{"formula": "beta-HgS", "xc": "DFT-PBEsol", "remark": "doubtful", "density [g/cm³]": 7.565, "lab value": "density = 7730 kg/m³ (β, 298 K)"}
{"formula": "Hf2Ti2NbN5", "sg": "Cm", "xc": "PET-OMat-S (machine-learned potential)", "volume [Å³ per atom]": 10.8}
{"formula": "NbW3Se8", "sg": "Pmm2", "case": "uniaxial [100] strain of +3.6%, laterally clamped", "xc": "PBE+D3(BJ)", "mean distance to the nearest neighbour [Å]": 2.545, "shortest distance from Nb to its first shell of neighbours [Å]": 2.585, "longest distance from Nb to its first shell of neighbours [Å]": 2.585}
{"formula": "PbAl2HfO6", "sg": "P4/mmm", "case": "6 GPa", "xc": "RPBE", "volume [Å³ per atom]": 10.3}
{"formula": "K2PtC2", "sg": "P-3m1", "case": "+1.8% shear strain between [11-20] and [1-100]", "xc": "DFT-PBE", "energy relative to the unstrained cell [meV/atom]": 0.274, "shear stress [GPa]": 0.198}
{"formula": "WReSSe3", "sg": "P3m1", "case": "2 GPa", "xc": "DFT-PBEsol", "net magnetic moment [μB per atom]": 0.00}
{"formula": "wurtzite MgTe", "case": "(0001) plane strained biaxially by -1.5%", "xc": "MACE-MPA-0+D3(BJ) (machine-learned potential)", "volume [Å³ per atom]": 32.5, "lab value": "unstrained MgTe (P63mc): volume = 32.42 Å³/atom (diffraction)"}
{"formula": "SnGe3", "sg": "P3m1", "case": "-2.4% uniaxial strain parallel to [0001]", "xc": "PET-OMAD-S (machine-learned potential)", "volume [Å³ per atom]": 25.3}